DFT results

Crystal  Space group  Functional  Mean atomic volume [Å³ per atom]  measured
NbGa$_3$  I4/mmm, #139  DFT (r2SCAN)  16  volume = 15.65 Å³/atom (293 K, diffraction)
Sc$_2$InS  P6$_3$/mmc, #194  DFT (r2SCAN)  21  -
LiEr$_6$S$_8$  Fm$\bar{3}$m, #225  r2SCAN+rVV10  21  -
Cu$_2$ZrSe$_2$S  C2/m, #12  DFT (r2SCAN)  21  -
double perovskite Sr$_2$LuBiO$_6$  -  hybrid DFT (HSE06)  14  -
ThSiO4  I41/amd  DFT (r2SCAN)  13  volume = 13.45 Å³/atom (diffraction)
AcVO$_4$  P2$_1$/c, #14  r2SCAN+rVV10  15  -
VRh2  Pnma  DFT (r2SCAN)  14  -